Simulation summary

r2SCAN+rVV10 predicts that Sb<sub>2</sub>O<sub>3</sub> in P2<sub>1</sub>/m, #11 has a volume of 16.6 Å³ per atom. Experimentally, Sb2O3 (Fd-3m) has a volume of 17.17 Å³/atom (diffraction).
r²SCAN gives WVCsO<sub>6</sub> in Fddd, #70 a volume of 17.5 Å³ per atom.
r2SCAN+rVV10 gives Y<sub>2</sub>CaTe<sub>4</sub> in P2/m, #10 a volume of 34.2 Å³ per atom.
r2SCAN+rVV10 gives Ag<sub>2</sub>YLuS<sub>4</sub> in Imm2, #44 a volume of 21.1 Å³ per atom.
B3LYP predicts that CuCl in F-43m, #216 has a volume of 21.3 Å³ per atom. In the lab, CuCl (F-43m) shows a volume of 19.90 Å³/atom (diffraction).
r²SCAN gives NbTaBaO<sub>6</sub> in P3, #143 a volume of 15.7 Å³ per atom.
r²SCAN gives SmCo₂C₂ in I4/mmm a volume of 11.4 Å³ per atom.
r²SCAN gives Re<sub>7</sub>Sr<sub>4</sub>O<sub>28</sub>Cl in P1, #1 (nonmagnetic calculation) a volume of 19.2 Å³ per atom.
r2SCAN+rVV10 predicts that AlNaS<sub>2</sub> in Pna2<sub>1</sub>, #33 has a volume of 22.2 Å³ per atom.
r²SCAN predicts that cubic Laves phase LaAl2 in Fd-3m has a volume of 22.4 Å³ per atom.
r²SCAN gives rock-salt ZrN in Fm-3m a volume of 12.1 Å³ per atom. As measured, it has a volume of 11.99 Å³/atom (diffraction).
r2SCAN+D4 predicts that BiBrCl<sub>2</sub> in C2/m, #12 has a volume of 31.6 Å³ per atom.
r²SCAN predicts that Nd₃InC in Pm3̄m has a volume of 27.1 Å³ per atom. Experimentally, Nd3InC (Pm-3m) has a volume of 26.01 Å³/atom (diffraction).
r2SCAN+rVV10 gives PdAgRb<sub>2</sub>I<sub>5</sub> in P4/mmm, #123 a volume of 39.7 Å³ per atom.
r²SCAN predicts that W<sub>2</sub>ThO<sub>8</sub> in P-3m1, #164 has a volume of 16.8 Å³ per atom.
r2SCAN+rVV10 gives ZrNaSe<sub>2</sub> in R-3m, #166 a volume of 22.2 Å³ per atom.